Computed values

## SSe₃Sn₂ (P1̄)
SCAN+rVV10 results
theoretical electronic band gap: 0.8 eV

## Mg₂SeTe (P4/mmm)
hybrid DFT (HSE06) results
theoretical electronic band gap: 1.4 eV

## MgAuZn2 (I4/mmm)
HISS+SOC results
theoretical electronic band gap: 0.0 eV

## ZrVMo2N4 (P2/m)
r²SCAN+SOC results
theoretical electronic band gap: 0.0 eV

## PdRh₅ (P4/mmm), (1 1 0) surface, film thickness 7.6 Å
DFT (PBEsol) results
theoretical electronic band gap: 0.0 eV

## hexagonal Ni₃Sn
DFT (r2SCAN) results
theoretical electronic band gap: 0.0 eV
observed: band gap = 0 eV (a metal, no gap)

## CuPtW (P4/nmm)
hybrid DFT (HSE06) results
theoretical electronic band gap: 0.0 eV

## C₄Ta₂WZr (C2/m)
DFT-LDA results
theoretical electronic band gap: 0.0 eV

## InSrZn₂ (R3m)
rev-vdW-DF2 results
theoretical electronic band gap: 0.0 eV

## Rb2Se5 (C2/m), (010) surface, 21.2 Å film
revTPSS results
theoretical electronic band gap: 1.0 eV

## Pb₂SeTe (Pmn2₁), (1 1 0) surface, film thickness 12.6 Å
HSEsol results
remark: doubtful: the cells may differ in a second way, such as a distortion that only some of them made, so their differences needn't come from the stated change
theoretical electronic band gap: 1.0 eV
observed: bulk PbSe0.5Te0.5 (alloy, Fm-3m): band gap = 0.3 eV (300 K, optical gap)

## MgMn2O8 (P-3m1), sheet, 1 layer
HSE06+D3 results
theoretical electronic band gap: 3.2 eV

## L21 Fe₂GaTi, (1 1 0) surface, film thickness 8.1 Å
DFT (r2SCAN) results
remark: doubtful
theoretical electronic band gap: 0.0 eV

## RbCaF3 (P4/mbm)
DFT (r2SCAN) results
theoretical electronic band gap: 7.5 eV
observed: RbCaF3 (Pm-3m): band gap = 10.9 eV

## Bi7SbS12 (Pm)
rev-vdW-DF2 results
theoretical electronic band gap: 1.2 eV

## HfRuSb (F4̄3m), (1 1 0) surface, film thickness 4.4 Å
hybrid DFT (HSE06) results
theoretical electronic band gap: 0.0 eV

## B₄HfZr (P6/mmm)
hybrid DFT (HSE06) results
theoretical electronic band gap: 0.0 eV

## BSe (P-3m1), sheet, 2 layers
EV93 results
remark: doubtful: the cell may not be fully relaxed
theoretical electronic band gap: 2.6 eV

## Ag₂Ga₂Mg₂Zr (C2/m)
vdW-DF3-opt2 results
theoretical electronic band gap: 0.0 eV

## InTa₃ (P4/mmm), (1 1 0) surface, film thickness 7.2 Å
SG4 results
theoretical electronic band gap: 0.0 eV

## Ca2AuBi (Fm-3m), (110) surface, 5.3 Å film
hybrid DFT (HSE06) results
theoretical electronic band gap: 0.5 eV

## CuAgB2C8N8 (F-43m)
B1WC results
theoretical electronic band gap: 4.7 eV

## CdGe₂Li₄S₈Zn (Amm2)
r²SCANh results
theoretical electronic band gap: 3.3 eV

## AlAs₃GaIn (P3m1), (112̄0) surface, film thickness 10.3 Å
DFT (PBEsol) results
theoretical electronic band gap: 0.8 eV

## AlGa₃SeTe₅ (Cm), (0 1 0) surface, film thickness 8.3 Å
hybrid DFT (HSE06) results
theoretical electronic band gap: 2.1 eV

## Ga₃V₅ (I4̄m2), (1 0 0) surface, film thickness 7.3 Å
DFT (PBEsol) results
theoretical electronic band gap: 0.0 eV

## AgSSe₂SrY (Cmcm)
DD-r²SCANH results
theoretical electronic band gap: 2.6 eV

## ClCu₂I (P4̄m2)
hybrid DFT (HSE06) results
remark: doubtful: the pseudopotential, basis or grid may have caused an error
theoretical electronic band gap: 1.9 eV

## Ag₃LiO₆Ru₂ (C2/m)
PBEsol+SOC results
theoretical electronic band gap: 0.0 eV
observed: band gap = 0.1 eV (powder, optical conductivity)

## La₂Mg₃Zn₃ (R3m), (112̄0) surface, film thickness 12.5 Å
hybrid DFT (HSE06) results
theoretical electronic band gap: 0.0 eV

## Ba₆InMg₂ (Fmmm), (0 0 1) surface, film thickness 9.1 Å
hybrid DFT (HSE06) results
theoretical electronic band gap: 0.0 eV

## Al₅Co₆Ti (Cmmm), (0 1 0) surface, film thickness 12.0 Å
DFT (PBEsol) results
theoretical electronic band gap: 0.0 eV